Computed values

| Crystal | Symmetry | Case | Functional | Remark | Result | observed |
|---|---|---|---|---|---|---|
| W2IrNi | P4/mmm | constrained to the W2IrRh lattice | HSE06 | - | theoretical energy gap 0.00 eV | - |
| KNa5O2S | Cm | - | PBEsol | - | atomic volume 21.4 A^3/atom | - |
| Ga2AlN2P | Imm2 | - | MACE-MPA-0 (machine-learned potential) | - | bulk modulus B0 105 GPa | - |
| NiPd5 | P-62m | - | HSE06 | without LO-TO splitting | highest optical phonon frequency at Γ 198 1/cm | - |
| InAl4PSb4 | I-4 | - | optB86b-vdW | - | theoretical energy gap 1.21 eV | - |
| CaLiP | P63/mmc | - | HSE06 | - | bulk modulus B0 53 GPa | - |
| MnAlPb | Pnma | - | PBEsol | - | atomic volume 18.9 A^3/atom | - |
| In5As4Sb | I-4m2 | +0.8% axial strain in the [001] direction | WC | - | atomic volume 29.9 A^3/atom | - |
| Si7C | Pmm2 | -1.6% axial strain in the [100] direction | r²SCAN | - | strain energy 2.381 meV atom⁻¹; uniaxial stress (+ tensile, − compressive) -2.858 GPa | - |
| PtRh2Ga | Cmmm | - | PBEsol | - | formation energy from the elements -0.36 eV per atom | - |
| HfZrCu2 | P4mm | - | r2SCAN+SOC | - | atomic volume 17.0 A^3/atom | - |
| chalcopyrite magnesium silicon phosphide | I-42d | - | BEEF-vdW | - | atomic volume 21.1 A^3/atom | volume 20.65 Å³/atom (diffraction) |
| RbLiGa2S4 | I-4 | (100) plane strained biaxially by +3%, remaining dimensions unchanged | HSE06 | - | average nearest-neighbour interatomic distance 2.468 Å; shortest Ga nearest-neighbour distance 2.295 Å; longest Ga–X distance (X = first-shell neighbor) 2.349 Å | - |
| MgCdHg2Se4 | Pm | - | LDA | - | formation energy from the elements -0.52 eV per atom | - |
| WSe3 (tungsten triselenide) | Pm-3m | (001) plane strained biaxially by +2.4%, remaining dimensions unchanged | r²SCAN | - | average nearest-neighbour interatomic distance 2.489 Å; shortest W nearest-neighbour distance 2.460 Å; longest W–X distance (X = first-shell neighbor) 2.519 Å | - |
| Sb2Se2Te | R-3m | - | rVV10 | doubtful: the gap is so narrow that the bands may be crossed or inverted | theoretical energy gap 0.13 eV | - |
| L12 Pd3Cu | - | - | r2SCAN+SOC | - | N(E) within ~0.4 eV of EF 0.919 states/eV per atom | - |
| NiRhF6 | R-3 | - | HSE06 | - | theoretical energy gap 2.21 eV | - |
| Mg3Mn2HgSe6 | P3m1 | - | PBEsol | not the ground state | formation energy from the elements -0.70 eV per atom | - |
| In4SnO8 | C2/m | - | HSE06 | - | theoretical energy gap 2.74 eV | - |
| K2CdSiTe4 | I-42m | - | PBEsol | - | atomic volume 31.9 A^3/atom | - |
| TiGaSi | Cmcm | - | LDA | - | N(E) within ~0.2 eV of EF 0.504 states/eV per atom | - |
| Y2HfC3 | I4/mmm | - | rMS-RPBEl | - | N(E) within ~0.2 eV of EF 0.610 states/eV per atom | - |
| Cd4HgS4Se | R3m | - | SG4 | - | atomic volume 25.6 A^3/atom | - |
| Mn5Si | Cmmm | - | PBEsol | without LO-TO splitting | highest optical phonon frequency at Γ 389 1/cm | - |
| SrLiSb | P-6m2 | - | HISS+SOC | - | atomic volume 28.7 A^3/atom | SrLiSb (Pnma): volume 27.29 Å³/atom (diffraction) |
| FrPdH | Cmcm | - | BEEF-vdW | - | bulk modulus B0 14 GPa | - |
| Pd2AuAl | P4/mmm | - | SG4 | without LO-TO splitting | highest optical phonon frequency at Γ 328 1/cm | - |
| RaMgPH | P3m1 | +1% biaxial strain in the (0001) plane | HSEsol | - | min. optical phonon freq. at Γ (imag. as negative) 125.8 1/cm | - |
| MgCu2GeTe4 | I-42m | +4.5% biaxial strain in the (001) plane | MACE-MPA-0 (machine-learned potential) | - | atomic volume 30.2 A^3/atom | - |
| HgAlSI | P3m1 | - | PBEsol | doubtful: it relaxed to a cell whose proportions differ from the given one's by over 8% | C13 5.04 GPa; C33 18.84 GPa; C44 4.01 GPa; Voigt-Reuss-Hill Poisson ratio ν_VRH 0.266 | - |
| MgHgZn2S4 | I-42m | - | PBEsol | - | static k value 10.2 | - |